First-principles data

Task: estimate the r²SCAN+rVV10 result for K2Na2WO5 (space group C2/m, No. 12).
Answer: bulk modulus B0 55 GPa

Q: What does DFT-PBE give for ZnCr2Se4 (space group Fd-3m, No. 227)?
A: The ρ is 5.43 g cm⁻³, the decomposition energy ΔEd (compound minus competing phases) is -11 meV atom⁻¹ and the cohesive energy is 3.42 eV/atom.
In experiments on it, the density is 5.49 g/cm³ (spinel, pycnometric).

Task: estimate the DFT-r2SCAN result for VCr4GaGe2 (space group I4/mcm, No. 140).
Answer: ρ 6.84 g cm⁻³, cohesive energy 3.78 eV/atom and total DOS at the Fermi energy 0.497 per eV per atom

Q: What does r²SCAN+U give for Li4Mn3O8 (space group R-3m, No. 166) (remark: the magnetic order is undecided)?
A: The maximum magnetic moment on an individual atom is 2.63 μB, the μ0M is 0.76 T and the energetic preference for ferromagnetism over the lowest-lying alternative ordering is 0.0 meV per magnetic atom.

Task: estimate the DFT-r2SCAN result for BaTiS3 (barium titanium sulfide) (space group Cmc21, No. 36).
Answer: volume per atom 23.4 Å³/atom
Experiment gives BaTiS3 (P63/mmc) a volume of 22.92 Å³/atom (diffraction).

Q: What does DFT-HSE06 give for LiCdI3 (space group Pm, No. 6)?
A: The theoretical bandgap is 3.19 eV.

Task: estimate the r²SCAN+rVV10 result for Sr3Ge2O4Se3 (space group R3m, No. 160).
Answer: ρ 4.66 g cm⁻³, decomposition energy ΔEd (compound minus competing phases) 3 meV atom⁻¹ and cohesive energy 4.94 eV/atom
In experiments on it, the density is 4.6 g/cm³ (trigonal, calculated from X-ray cell).

Q: What does r²SCAN+U fit to orders, Monte Carlo give for FrFe2F7 (space group P4/mmm, No. 123)?
A: The T_N (fit to magnetic configurations) is 284 K.

Task: estimate the a test of r²SCAN+rVV10's magnetic order (no splitting calculated) result for VPO4 (space group Pmn21).
Answer: HSE06-calculated average altermagnetic (AM) splitting of opposite-spin bands 0.000 eV

Task: estimate the r²SCAN+U result for MgFeF6 (space group Cmmm, No. 65).
Answer: ρ 3.28 g cm⁻³

Q: What does DFT-HSE06 give for scheelite-type calcium tungstate?
A: The theoretical minimum direct band gap is 5.71 eV.

Q: What does DFT-r2SCAN give for NpFe4Al8 (space group I4/mmm)?
A: The ρ is 5.88 g cm⁻³, the decomposition energy ΔEd (compound minus competing phases) is -40 meV atom⁻¹, the cohesive energy is 4.31 eV/atom and the total DOS at the Fermi energy is 0.45 per eV per atom.

Q: What does r²SCAN+rVV10 give for As2SO4F4 (space group P-4, No. 81)?
A: The theoretical minimum direct band gap is 5.46 eV.

Q: What does DFT-r2SCAN give for Ba3Mn2O8 (barium manganate(V)) (space group R-3m, No. 166)?
A: The ρ is 5.34 g cm⁻³, the decomposition energy ΔEd (compound minus competing phases) is -63 meV atom⁻¹ and the cohesive energy is 5.28 eV/atom.
Experiment gives it a density of 5.25 g/cm³.

Q: What does DFT-HSE06 give for Cs2RbYF6 (space group Fm-3m, No. 225)?
A: The theoretical bandgap is 8.42 eV.

Task: estimate the DFT-r2SCAN result for Ti3Mo3Os2 (space group R32, No. 155).
Answer: volume per atom 15.3 Å³/atom